Simulation summary

r2SCAN run on yttrium iron carbide (Y11Fe12C18) (I4/mmm, No. 139) (remark: the magnetic order is undecided) finished: largest atom-resolved magnetic moment = 2.05 Bohr magnetons, μ_0M_s = 0.00 T, abs(P(E_F)) = 0.00 %, magnetic energy difference ΔE = E_other − E_FM (lowest-energy other order) = -9 meV per magnetic atom
r2SCAN+U run on magnesium nickel oxide (Mg4NiO5) (R-3m, No. 166), temperature: 300 (remark: without scattering by spins) finished: directionally averaged isotopically pure lattice thermal conductivity κ_lat at room temperature from the Boltzmann transport equation with r²SCAN+U = 21.56 W m⁻¹ K⁻¹
HSE06 with spin-orbit coupling run on rhombohedral GeSe (R3m) finished: offset of the lowest direct bandgap above the fundamental bandgap (HSE06 hybrid functional with spin–orbit interaction) = 0.09 eV, spin–orbit lowering of the HSE06 gap E_g = 0.06 eV
HSE06 run on cesium barium tungsten oxide (Cs2BaW2O8) (C2/c, No. 15) finished: calculated smallest direct gap = 6.58 eV, calculated E_g (with SOC) = 6.58 eV
HSE06 run on HfGeBr3Cl3 (R3, No. 146) finished: calculated smallest direct gap = 3.89 eV
HSE06 run on lithium titanium cobalt silicide (LiTiCoSi) (F-43m, No. 216) finished: calculated smallest direct gap = 2.42 eV
r2SCAN run on Cu2O (Pn-3m), temperature: 300, carriers: electrons, doping: 19 finished: effective polar-optical-phonon (POP) energy = 49 meV, longitudinal elastic constant c_l (input to AMSET) = 135 GPa
r2SCAN+D4, for the best-conducting or the mean polarisation run on thorium telluride (Th2Te5) (C2/m, No. 12) (remark: above a zero of ε1 at 1.95 eV that is too damped to count) finished: energy ħω_pl of the lowest plasma resonance (highest-conductivity or mean polarisation) = 15.89 eV
r2SCAN+rVV10 run on indium zirconium telluride (InZr2Te4) (P2/m, No. 10) finished: average volume per atom = 33.0 A^3/atom
anisotropic Eliashberg theory in r2SCAN run on Na2Pt3Pb5 intermetallic (Cmc21, No. 36) finished: Tc within anisotropic Migdal-Eliashberg theory at the r2SCAN level = 2.0 K
HSE06 run on MgZn4S5 (I-4) finished: calculated smallest direct gap = 3.59 eV
r2SCAN run on rhombohedral BaTiO3 (R3m, No. 160) finished: maximum thickness-extensional electromechanical coupling k_t² = 44.4 %, maximum longitudinal piezoelectric coefficient d_33 = 164.8 pC/N, maximum longitudinal piezoelectric stress coefficient = 5.95 C m⁻², max. clamped-film piezoelectric constant e31,f = 11.02 C m⁻², highest longitudinal piezoelectric g constant = 122.4 mV m/N, maximum piezoelectric energy-harvesting FOM (e31,f)²/(ε_0ε_r) = 111.5 GPa
r2SCAN+rVV10 run on TlDyI3Br (Pc, No. 7) finished: average volume per atom = 41.0 A^3/atom
r2SCAN run on calcium platinum oxide (CaPtO3) (R-3, No. 148) finished: average volume per atom = 12.7 A^3/atom [lab value: CaPtO3 (Cmcm): volume = 11.40 Å³/atom (diffraction)]
r2SCAN run on La2(SeO3)2(SeO4) (C2/c, No. 15) finished: average volume per atom = 15.0 A^3/atom
HSE06 run on Si3C2S2 (P-4m2, No. 115) finished: calculated smallest direct gap = 1.23 eV